NbP (I4₁md) by PET-OMAD-S (machine-learned potential) (remark: without LO-TO splitting) => top optical phonon 373 cm-1; vs lab value: highest zone-centre phonon 391 cm⁻¹ (single crystal, Raman at room temperature)
O₆Pb₂ScTa (P4/mmm), fixed Ba₂ScTaO₆ cell by PBEsol (remark: without LO-TO splitting) => top optical phonon 718 cm-1; vs lab value: unstrained O6Pb2ScTa (Fm-3m): highest zone-centre phonon 823 cm⁻¹ (single crystal, Raman scattering)
InS, sheet, -1.5% in-plane uniaxial strain perpendicular to the shortest lattice vector by PBE (remark: without LO-TO splitting) => top optical phonon 282 cm-1
GeO₄Sn (I-4), fixed SnSiO₄ cell by PBE (remark: without LO-TO splitting) => top optical phonon 811 cm-1
KAuZrS3 (Cmcm) by PET-OMAD-S+D3(BJ) (machine-learned potential) (remark: without LO-TO splitting) => top optical phonon 341 cm-1
CuScTe₂ (P3m1), +2% strain along [11-20], no Poisson relaxation by PBE (remark: without LO-TO splitting) => top optical phonon 212 cm-1
CdHgSe2 (P-4m2), +1% biaxial strain in the (001) plane, other dimensions held by Stillinger-Weber (force field) (remark: without LO-TO splitting) => top optical phonon 240 cm-1
Al₂Ni (P-3m1) by EAM (force field) (remark: doubtful: it relaxed to a cell whose proportions differ from the given one's by over 8%; without LO-TO splitting) => top optical phonon 274 cm-1
Li2O3 (C2/m) by SevenNet-l3i5 (machine-learned potential) (remark: without LO-TO splitting) => top optical phonon 1162 cm-1
PtSeTe (P3m1), external pressure of 1 GPa by vdW-DF2 (remark: doubtful: it relaxed to a cell whose proportions differ from the given one's by over 8%; without LO-TO splitting) => top optical phonon 175 cm-1
Ga₄InP₂Sb₃ (R3m) by PET-OMat-S (machine-learned potential) (remark: without LO-TO splitting) => top optical phonon 332 cm-1
HfPtS₄ (P2/m) by PBE+D3(BJ) (remark: without LO-TO splitting) => top optical phonon 347 cm-1
BiTaO4 (Cmmm) by PBEsol (remark: without LO-TO splitting) => top optical phonon 760 cm-1
Na₆O₈SnW (P2) by PBEsol (remark: without LO-TO splitting) => top optical phonon 774 cm-1
MoAg (Cmme) by PBEsol (remark: without LO-TO splitting) => top optical phonon 221 cm-1
AgMgP (Pnma), (001) plane strained biaxially by +3% by revPBE+D3 (remark: without LO-TO splitting) => top optical phonon 336 cm-1
LiO₆OsSn₂ (Fm-3m) by PBE (remark: without LO-TO splitting) => top optical phonon 771 cm-1
HgFeAl4S8 (F-43m) by MACE-MPA-0 (machine-learned potential) (remark: without LO-TO splitting) => top optical phonon 419 cm-1
Zn6SeTe5 (Cm) by PBEsol (remark: without LO-TO splitting) => top optical phonon 202 cm-1
ScInN2 (R-3m), -2% biaxial strain in the (10-10) plane by PBE (remark: without LO-TO splitting) => top optical phonon 587 cm-1
PtRh (R-3m), +1.6% biaxial (0001) strain at constant perpendicular cell length by PET-MAD-S 1.6 (machine-learned potential) (remark: without LO-TO splitting) => top optical phonon 214 cm-1
Ge2Sn2S3Te (Pmmm) by PET-OMat-S (machine-learned potential) (remark: without LO-TO splitting) => top optical phonon 217 cm-1
AsGa by PBEsol (remark: without LO-TO splitting) => top optical phonon 263 cm-1; vs lab value: highest zone-centre phonon 269.1 cm⁻¹ (polycrystal, 295 K, micro-Raman)
LuO₆Sc₂Y (R32) by SevenNet-l3i5+D3(BJ) (machine-learned potential) (remark: without LO-TO splitting) => top optical phonon 687 cm-1
HfTa2N3 (P2/m) by PET-OMat-S (machine-learned potential) (remark: without LO-TO splitting) => top optical phonon 543 cm-1
Al₂AsSb (P-4m2) by PET-OMat-S (machine-learned potential) (remark: without LO-TO splitting) => top optical phonon 355 cm-1
GeSSeSn (P4/mmm) by MACE-MPA-0 (machine-learned potential) (remark: without LO-TO splitting) => top optical phonon 127 cm-1
Ca2P (R-3m) by PBE+D3(BJ) (remark: without LO-TO splitting) => top optical phonon 260 cm-1
GeMgN₂ (P3m1) by SevenNet-l3i5 (machine-learned potential) (remark: without LO-TO splitting) => top optical phonon 778 cm-1
HgSTeZn (Pmm2), under +1.5% shear between [100] and [001] by PET-OMat-S+D3(BJ) (machine-learned potential) (remark: without LO-TO splitting) => top optical phonon 245 cm-1
Al₃AsP₂ (P3m1) by PBE (remark: without LO-TO splitting) => top optical phonon 427 cm-1
Al₂CdO₆Sn (P-6m2) by SevenNet-l3i5 (machine-learned potential) (remark: without LO-TO splitting) => top optical phonon 710 cm-1